First-principles data

compound  space group  system  functional  remark  result  observed
V<sub>2</sub>Sn<sub>3</sub>Se<sub>10</sub>  C2/m  -  r²SCAN+D3(BJ)  -  density of states within about 0.4 eV of the Fermi level 0.390 states/eV per atom; spin polarisation near the Fermi level 61.53 %; largest spin moment on one atom 1.365 μB  -
Ti2ZrTaW4Si4  Amm2  on the lattice of Hf2ZrTaW4Si4  r²SCAN  -  mean distance to the nearest neighbour 2.592 Å; mean distance from the Ti site to its 15 nearest neighbours 3.008 Å  -
Pb<sub>2</sub>SeS  P-4m2  -  HSE06  -  calculated band gap 0.9 eV  PbS0.5Se0.5 (alloy, Fm-3m): band gap 0.33 eV (300 K)
Zr<sub>3</sub>PdNiCuAl<sub>3</sub>  P-6  -  TM  doubtful: it includes the strain energy of another functional's geometry  formation energy -0.6 eV per atom  -
Pb<sub>3</sub>MgSe<sub>4</sub>  I4/mmm  -  r²SCAN  -  onset of strong absorption (10 per μm) 1.864 eV; reflectance at 589 nm 45.49 %; refractive index at 589 nm 4.946; extinction coefficient at 589 nm 0.970; refractive index at 193 nm 1.331; extinction coefficient at 193 nm 1.541  -
C<sub>18</sub>H<sub>12</sub>N<sub>2</sub>Se<sub>2</sub>  P-1  -  OFR2  doubtful: the result may owe much to the strain of another method's geometry  density of states within about 0.4 eV of the Fermi level 0.069 states/eV per atom  -
Mn<sub>2</sub>Rh<sub>3</sub>Sb  P-3m1  -3% (0001) biaxial strain  PET-OMat-S (machine-learned potential)  -  energy relative to the unstrained cell 27.28 meV/atom; mean in-plane stress, positive in tension -9.759 GPa  -
C<sub>14</sub>H<sub>10</sub>N<sub>4</sub>O<sub>4</sub>  P-1  under uniaxial strain of -0.8% in the [100] direction  r²SCAN+D3(BJ)  -  longest distance from C to its first shell of neighbours 1.425 Å  -
UPb<sub>2</sub>  Cmmm  -  HSE06  -  magnetic moment 1.0 μB per atom  -
Lu9Al3O2  P-3m1  -  BEEF-vdW  doubtful: it includes the strain energy of another functional's geometry  formation energy -0.9 eV per atom  -
delafossite silver aluminium oxide  R-3m  under uniaxial strain of -0.75% in the [11-20] direction  HLE16  doubtful  hole mass (harmonic mean over directions) 1.827 m_e  -
Co<sub>8</sub>Ga  I4/mmm  -  MACE-MPA-0 (machine-learned potential)  -  lowest optical phonon at the zone centre (negative if imaginary) 138.5 cm⁻¹  -
BaAg<sub>2</sub>SiO<sub>3</sub>Se  Cmm2  +1% (100) biaxial strain  revPBE0  -  calculated smallest direct gap 2.361 eV  -
α-plumbic oxide  Pbcn  -  PBEsol  -  volume 14 Å³ per atom  volume 13.49 Å³/atom (diffraction)
VTaMnGe  F-43m  -  SCAN  doubtful: a missing or small moment may come from starting with too little spin, or none  volume 14 Å³ per atom  -
CoAsO<sub>4</sub>  C2/m  -  mBEEF  -  electron effective mass 1.13 electron masses  -
C<sub>4</sub>H<sub>9</sub>As<sub>7</sub>  P2<sub>1</sub>/m  -  r²SCAN+D3(BJ)  -  lattice constant a 9.404 Å; lattice constant b 5.797 Å; lattice constant c 11.20 Å; density 3.171 g/cm³; mean distance to the nearest neighbour 1.464 Å; β of the conventional cell 93.78 °  -
Ga<sub>2</sub>Al<sub>5</sub>P<sub>7</sub>  R3m  under uniaxial strain of -2% in the [11-20] direction  SevenNet-l3i5+D3(BJ) (machine-learned potential)  -  energy relative to the unstrained cell 2.862 meV/atom; uniaxial stress, positive in tension -2.265 GPa  -
CoAu<sub>2</sub>CuSn<sub>2</sub>  C2/m  -  SOGGA  doubtful: it includes the strain energy of another functional's geometry  formation energy -0.1 eV per atom  -
LaMg<sub>5</sub>Ga<sub>2</sub>  Immm  -  SevenNet-0 (machine-learned potential)  -  bulk modulus 40 GPa  -
Mo<sub>4</sub>SSe<sub>3</sub>Te<sub>4</sub>  Cm  [010]–[100] shear strain: +1.2%  r²SCAN+rVV10  -  mean distance to the nearest neighbour 2.565 Å; shortest distance from Te to its first shell of neighbours 2.705 Å; longest distance from Te to its first shell of neighbours 2.736 Å  -
In<sub>3</sub>Al<sub>3</sub>As<sub>5</sub>Sb  P3m1  -  r²SCAN  -  reflectance at 589 nm 34.16 %; refractive index at 589 nm 3.773; extinction coefficient at 589 nm 0.375; refractive index at 193 nm 1.175; extinction coefficient at 193 nm 2.499  -
geikielite (magnesium titanium trioxide)  -  R-3 site ordering, fraction of unlike pairs = 25%  rigid-ion Morse (force field)  -  volume 11 Å³ per atom  MgTiO3 (R-3): volume 10.25 Å³/atom (diffraction)
In<sub>2</sub>SeS  P2/m  -  AM05  -  electron effective mass 0.24 electron masses  -
TiPdNi<sub>4</sub>  F-43m  -  WC  -  density of states within about 0.2 eV of the Fermi level 1.077 states/eV per atom  -
In<sub>4</sub>GeS<sub>3</sub>  I4/mmm  P = 0.5 GPa  PBEsol  -  volume 21 Å³ per atom  -
C7H4Br2O  P21/m  -  r²SCAN+rVV10  -  formation energy -0.1 eV per atom  -
TiRh  P4/mmm  under uniaxial strain of +3% in the [001] direction  TM  -  volume 15 Å³ per atom  unstrained TiRh (P4/mmm): volume 14.95 Å³/atom (diffraction)
monoclinic HfMoW2O10  No. 8  -  HSE06  -  magnetic moment 0.1 μB per atom  -
MgZnS<sub>2</sub>  Cc  -  r²SCAN  -  energy relative to the Cm order 0.014 meV/atom  -
SbInO<sub>3</sub>  Pnma  -  PBEsol  without LO-TO splitting  highest zone-center phonon 582 cm⁻¹  -
Mo<sub>5</sub>Ni<sub>2</sub>  C2/m  -  PBEsol  without LO-TO splitting  highest zone-center phonon 261 cm⁻¹  -